First-principles data

Task: estimate the SG4 result for Li2Ba2SbBi [P-6m2].
Answer: mh* (harmonic average over directions) 0.137 m₀, Hill shear modulus 23.98 GPa, Hill-averaged Young's modulus 57.21 GPa, elastic stiffness constant C11 69.29 GPa and elastic stiffness constant C12 12.51 GPa

Q: What does PBEsol give for Ti3TaGe2 [P-3m1]?
A: The density of states N(E) averaged over approximately EF ± 0.2 eV is 0.626 states/eV per atom, the Hill shear modulus is 69.54 GPa, the Hill-averaged Young's modulus is 181.8 GPa, the elastic stiffness constant C11 is 258.8 GPa, the elastic stiffness constant C12 is 127.6 GPa and the elastic stiffness constant C13 is 91.37 GPa.

Q: What does LAK give for ordered TiIn₀.₅Ga₀.₅ [No. 123]?
A: The density of states N(E) averaged over approximately EF ± 0.2 eV is 0.649 states/eV per atom and the average electron speed at the Fermi level is 3.695 10⁵ m/s.

Task: estimate the PBEsol result for BaAg₃Ga [No. 107].
Answer: density of states N(E) averaged over approximately EF ± 0.4 eV 0.485 states/eV per atom and Γ-point frequency of the computational cell's topmost phonon branch 176.4 cm^-1

Task: estimate the r2SCAN+D3(BJ)+SOC result for Mg3CuZn2 [P4/mmm].
Answer: volume 16.1 Å³/atom

Q: What does HSE06 give for Sr3Ga4 [Immm]?
A: The theoretical band-gap energy is 0.00 eV.

Q: What does PET-MAD-S 1.6 (machine-learned potential) give for CdInAlO₄ [No. 74]?
A: The compression modulus is 161 GPa.

Q: What does AM05 give for hexagonal-diamond germanium (biaxially strained by +1.2% in the (112̄0) plane)?
A: The lowest zone-centre optic mode frequency (negative when imaginary) is 54.57 cm^-1.

Q: What does BLYP give for Cs2AgBiBr6 [Fm-3m] (at 6 GPa)?
A: The volume is 33.3 Å³/atom.

Q: What does r²SCAN give for SrAsH [No. 11] (biaxially strained by +0.8% in the (010) plane) (remark: without LO-TO splitting)?
A: The maximum zone-center phonon frequency (no LO-TO splitting) is 1999 cm^-1.

Q: What does r²SCAN give for FrLiHgS2 [I-4m2]?
A: The volume is 26.8 Å³/atom.

Task: estimate the HSE06 result for Ba₂InO₃F [No. 129].
Answer: theoretical band-gap energy 3.62 eV
As measured, it has a band gap of 4.28 eV (powder, diffuse reflectance).